First-principles data

compound; space group; method; volume [Å³/atom]; lab value
CsRbScTlCl6; F-43m, #216; PET-OMat-S+D3(BJ) (machine-learned potential); 33.3; -
YAlO3; R-3c, #167; r2SCAN meta-GGA; 10.1; YAlO3 (P63/mmc): volume = 12.34 Å³/atom (diffraction)
zinc-blende ZnS; F-43m, #216; PET-OMat-S (machine-learned potential); 20.2; volume = 19.09 Å³/atom (diffraction)
ScGaAlInO6; R3, #146; MACE-MPA-0 (machine-learned potential); 10.9; -
A15 Nb3Sn; -; DFT (PBEsol); 18.4; volume = 18.33 Å³/atom (diffraction)
Al3Zn; P63/mmc; DFT (PBEsol); 16.0; -
HfTaSe2Te2; Pm, #6; PBE+D3(BJ); 24.6; -
AlInN2; R-3m, #166; DFT (PBE); 10.8; -